TaSi4Ge5 in #119 by DFT (PBE) => computed band gap 0.00 eV
InGa2P2As in #156, pressure: 6 GPa by GW (G₀W₀@PBE) => computed band gap 1.04 eV
Pt5InAs in P4/mmm by DFT (PBE) => computed band gap 0.00 eV
WSSe in P-3m1 by HSE06@PBE => computed band gap 1.20 eV [experiment: WSSe (P3m1): optical gap 1.84 eV (film, 1 layer, photoluminescence band centre)]